LaCo2B2 (I4/mmm, #139); PBEsol; cell volume per atom: 12.8 Å^3/atom
carbon (Fd-3m, #227); PBE0; theoretical direct band gap: 7.754 eV; vs experiment: smallest direct gap 7.3 eV (ultraviolet reflectance with Kramers-Kronig analysis)
titania-II; GFN1-xTB (tight binding); cell volume per atom: 9.2 Å^3/atom; vs experiment: TiO2 (P42/mnm): volume 10.41 Å³/atom (diffraction)
half-Heusler titanium nickel tin; LDA; enthalpy of formation: -0.64 eV atom⁻¹